Computed values

r2SCAN+rVV10 gives NOBr (P2$_1$/c) a formation energy of 0.05 eV/atom.

r2SCAN shifted to the HSE06 gap gives Cs$_3$Rb$_3$MgF$_8$ (R-3m) a refractive index at long wavelengths of 1.44, an electronic permittivity of 2.08, a refractive index at 589 nm of 1.45, a birefringence at long wavelengths of 0.001, a birefringence at 589 nm of 0.001 and a Abbe number of 84.

r²SCAN gives SrMg$_2$Si$_2$ (P2$_1$/m) an interband ε2 (3 eV) of 24 and an interband ε2 (5 eV) of 5.7.

r²SCAN gives TaCoRuCu (Pmmm) a magnetic moment of 0.00 μB/atom.

r²SCAN predicts that Y2PtGa (P4/mmm) has a nearest neighbours (Y–Ga) of 3.05 Å and a nearest neighbours (Y–Pt) of 3.05 Å.

In the lab, C4H14CdCl4N2 (P21/c) shows a volume of 11.84 Å³/atom (293 K, diffraction). r2SCAN+rVV10 gives C$_4$H$_{14}$CdCl$_4$N$_2$ (P2$_1$/c) a volume of 10.5 Å³/atom.

r2SCAN+rVV10 predicts that CPONCl$_2$ (P2$_1$/c) has a distance to the next valence band of 0.04 eV.

r²SCAN predicts that MgCoRh$_2$C (P4/mmm) has a log moment slope with log volume of 2.19 and a hydrostatic bulk modulus of 194 GPa.

r²SCAN gives K$_2$NaO(NO$_2$) (I4cm) an electrons per atom (filled shells, K 3p) of 6.0, a band centre from the valence band top (filled shells, K 3p) of -13.41 eV, an electrons per atom (filled shells, N 2p) of 2.5, a band centre from the valence band top (filled shells, N 2p) of -8.12 eV, an electrons per atom (filled shells, O 2p) of 4.6 and a band centre from the valence band top (filled shells, O 2p) of -3.40 eV.

r²SCAN predicts that MoFeCo$_6$ (P4/mmm) has a colour CIELAB (L*) of 85, a colour CIELAB (a*) of 0.00, a colour CIELAB (b*) of 3 and a colour CIELAB (C*) of 3.

r2SCAN+rVV10 predicts that C$_{24}$H$_{24}$MnN$_6$O$_8$S$_2$ (P-1) has a mean Bader charge (N) of -0.76 e, a mean Bader charge (H) of 0.24 e, a mean Bader charge (Mn) of 1.58 e, a mean Bader charge (C) of 0.06 e, a mean Bader charge (O) of -1.38 e and a mean Bader charge (S) of 3.36 e.

r²SCAN predicts that the 119Sn Mössbauer spectrum of SrIrSn2Ge (I4mm) has an isomer shift against CaSnO3 or SnO2 (Sn) of 2.05 mm/s, a quadrupole splitting (Sn) of -2.24 mm/s, a field gradient Vzz (Sn) of 27.0 ×10²¹ V/m² and a field gradient's asymmetry (Sn) of 0.12.